At the DFT (PBEsol) level, Pb substituting for Tl in CsTlClBr in P4mm (1 in 8) (remark: doubtful: it includes the strain energy of another functional's geometry) shows a substitution energy of 1.46 eV.

At the DFT-LDA level, Nb substituting for Zr in ZrSnS4 in P-3m1 (16.7% Nb) (remark: doubtful: the moment doesn't fit the electron count, so bands are partly filled on this k-mesh) shows a net magnetic moment of the simulation cell (spin only) of 0.606 μ_B and a largest atomic spin magnetic moment of 0.218 μ_B.

At the HSE06@PBE level, the (11-20) surface of Ca2NH in P-3m1 (10.4 Å film) shows a calculated E_g (direct) of 1.852 eV.

According to DFT-LDA, ZrNBr in Pmmn, no. 59 has a calculated E_gap of 1.73 eV.

At the DFT (PBE) level, Zn_{In} (next to 3 As and 1 P) in In3P2As in P3m1, no. 156 (1 in 12) shows a substitution energy of 0.47 eV.

According to PET-OMAD-S (machine-learned potential), Ti substituting for Nb in NbWMo in P3m1 (1 in 9) has a substitution energy of -0.20 eV.

At the DFT (PBEsol) level, the (10-10) hexagonal CdTe surface (7.9 Å film) shows a calculated E_gap of 1.40 eV. As measured, CdTe (P63mc) has a band gap of 1.47 eV (film, UV-Vis absorption).

At the r2SCAN meta-GGA level, the (010) TaWMoP3 surface in Amm2, no. 38 (4.9 Å film) shows a calculated E_gap of 0.00 eV.

According to revPBE, WIr3O8 in R-3, no. 148 (remark: doubtful: it includes the strain energy of another functional's geometry) has a ΔE_f of -0.82 eV atom⁻¹.

At the vdW-DF-cx level, the (100) MgPbO2 surface in P4/nmm, no. 129 (4.8 Å film) shows an electron work function of 4.27 eV.

According to HSE06@PBE, the (100) surface of LaSH in P4/nmm (4.1 Å film) has a calculated E_gap of 3.67 eV.

At the r2SCAN meta-GGA level, a neutral I vacancy in La2Al2I in P63/mmc (40-atom cell) shows an avg. 1NN radial relaxation around the defect (+ outward, − inward) of -0.074 Å and a maximum displacement of a host atom from its unrelaxed position of 0.097 Å.

According to r2SCAN meta-GGA, Ga substituting for Mg (next to 1 Se and 3 Te) in Mg3SeTe2 in P63mc (1 in 18) (remark: doubtful) has a net magnetic moment of the simulation cell (spin only) of 0.334 μ_B and a largest atomic spin magnetic moment of 0.086 μ_B.

According to vdW-DF-cx, the (010) surface of CdSb in Pbca (8.3 Å film) has an electron affinity (EA) of 3.82 eV.

At the DFT (PBEsol) level, the (010) AuAlS3 surface in Cc, no. 9 (22.5 Å film) shows an ionization potential of 6.03 eV.

At the DFT (PBEsol) level, the (110) Heusler LiAg2Sn surface (6.9 Å film) shows an electron work function of 4.28 eV.

At the rev-vdW-DF2 level, PbSiCSn in Pmm2 shows a ΔE_f of 0.38 eV atom⁻¹.

According to PET-OMat-S (machine-learned potential), Ga2Al3PSb4 in R3m, no. 160 has a bulk modulus of 52 GPa.

At the PBE+D3(BJ) level, CdZnSnO4 in Pmma, no. 51 shows a V/N of 13.3 Å^3/atom.

According to vdW-DF-cx, the (001) PdNi surface in Pmmn, no. 59 (16.2 Å film) has a magnetic moment of 0.54 μB per atom.

At the PET-MAD-S 1.6+D3(BJ) (machine-learned potential) level, ordered Sb2Se1.25S1.75 in Pm, no. 6 shows a V/N of 26.0 Å^3/atom.

At the DFT (PBE) level, ordered inverse spinel Zn2TiO4 shows a unit cell dimension a of 6.080 Å and a lattice constant c of 8.491 Å. When it is measured, a = 5.993, c = 8.427 Å (powder).

At the DFT (PBEsol) level, zircon-type YPO4 shows an orientationally averaged electronic relative permittivity ε_r,∞ of 3.349, a static refractive index n(0) averaged over directions of 1.830 and a birefringence Δn (n_e − n_o) of 0.111. In experiments on it, the refractive index is 1.72 and the size of the birefringence is 0.096 (xenotime).

According to AM05, C15 HfV2 (remark: doubtful) has a D(E) averaged from about 0.4 eV below to about 0.4 eV above E_F of 1.937 states/eV per atom.